Simulation summary

When ordered In0.5GaAl0.5O3 [R3] (ε_[11-20] = -2%, uniaxial) is calculated with PBEsol, the volume is 10.0 Å³ per atom.
When PbCdSe2 [P-6m2] is calculated with LDA, the volume is 31.9 Å³ per atom.
We ran rigid-ion Morse (force field) on ordered ZrSn0.5Ge0.5O4 [I-42m] and found that its volume is 11.0 Å³ per atom.
We ran MEAM (force field) on B2 NiMn [Pm-3m] (biaxial ε∥ = -1%, (001) plane) and found that its volume is 12.1 Å³ per atom. Experimentally, unstrained NiMn (Pm-3m) has a volume of 13.23 Å³/atom (diffraction).
When CaSrZr2O6 [P4/mmm] is calculated with r2SCAN, the volume is 14.1 Å³ per atom.
We ran rigid-ion Morse (force field) on cubic barium tin oxide [Pm-3m] (relaxed from Pm-3m) and found that its volume is 14.0 Å³ per atom. As measured, it has a volume of 13.87 Å³/atom (diffraction).
We ran r2SCAN on Pb3ZrTi2O9 [Cmmm] and found that its volume is 13.0 Å³ per atom.
We ran PBEsol on V3Mn3Sn2 [P-6m2] (biaxial ε∥ = +0.8%, (0001) plane) and found that its volume is 14.2 Å³ per atom.
We ran PBEsol on Nb5CN4 [R-3m] and found that its volume is 10.6 Å³ per atom.
When I-gold monobromide (biaxial ε∥ = +1%, (110) plane) is calculated with PET-OMat-S+D3(BJ) (machine-learned potential), the volume is 28.2 Å³ per atom. In experiments on unstrained AuBr (I41/amd), the volume is 27.85 Å³/atom (diffraction).
When ordered NbAs0.25P0.75 [C2] is calculated with PBEsol, the volume is 15.9 Å³ per atom.
When Ag [Im-3m] is calculated with PW91, the volume is 17.9 Å³ per atom. In the lab, Ag (Fm-3m) shows a volume of 16.87 Å³/atom (diffraction).
We ran r2SCAN on Y3Si6N11 [P4bm] (P = 3 GPa) and found that its volume is 11.7 Å³ per atom.
When wurtzite SiGe [P63mc] is calculated with r2SCAN, the volume is 21.3 Å³ per atom.
We ran optB88-vdW on B2 IrAl [Pm-3m] (P = 4 GPa) and found that its volume is 13.7 Å³ per atom.
We ran PBEsol on Cs2LiSbCl6 [Fm-3m] (at 4 GPa) and found that its volume is 24.9 Å³ per atom.